Calculated properties

Q: What does PET-OMat-S (machine-learned potential) give for CoIr2NiSi2 (space group I-4)?
A: The average volume per atom is 13.9 Å^3/atom.

Task: estimate the r²SCAN result for AuCu3 (space group P63/mmc).
Answer: average volume per atom 13.0 Å^3/atom
Experiment gives AuCu3 (Pm-3m) a volume of 13.08 Å³/atom (diffraction).

Q: What does LDA give for RbTlS (space group P3m1)?
A: The average volume per atom is 31.0 Å^3/atom.

Q: What does BEEF-vdW give for Na2TlPSe4 (space group I-42m)?
A: The average volume per atom is 29.9 Å^3/atom.

Q: What does GGA-PBEsol give for Mn3CoB2 (space group Fmm2)?
A: The average volume per atom is 8.5 Å^3/atom.

Q: What does r2SCAN+D3(BJ) give for Cs2Li4BiSb (space group Pmm2)?
A: The average volume per atom is 31.9 Å^3/atom.

Task: estimate the SevenNet-l3i5 (machine-learned potential) result for zinc-blende cadmium selenide (-3% uniaxial strain along [110]).
Answer: average volume per atom 29.6 Å^3/atom
In the lab, unstrained CdSe (P63mc) shows a volume of 28.05 Å³/atom (diffraction).

Task: estimate the r2SCAN+rVV10 result for TaWSe3Te (space group P3m1).
Answer: average volume per atom 22.7 Å^3/atom

Task: estimate the MACE-MPA-0 (machine-learned potential) result for Cr4Pd (space group Fmmm).
Answer: average volume per atom 12.7 Å^3/atom

Task: estimate the r²SCAN result for LiCu3 (space group Pmm2).
Answer: average volume per atom 11.6 Å^3/atom

Q: What does OFR2 give for AgSb3 (space group R-3m)?
A: The average volume per atom is 25.6 Å^3/atom.

Q: What does GGA-PBEsol give for Cs2CaCd2Te4 (space group C2/m)?
A: The average volume per atom is 36.7 Å^3/atom.

Q: What does r2SCAN+rVV10 give for Ru4NiPd3P4 (space group P-43m)?
A: The average volume per atom is 13.9 Å^3/atom.

Q: What does HISS+SOC give for Zn4SSe2Te (space group P-4m2)?
A: The average volume per atom is 23.2 Å^3/atom.

Task: estimate the PBEsol+D3(BJ) result for MgZn8 (space group I4/mmm).
Answer: average volume per atom 14.0 Å^3/atom

Q: What does MACE-MPA-0+D3(BJ) (machine-learned potential) give for LuAlCl6 (space group C2)?
A: The average volume per atom is 25.5 Å^3/atom.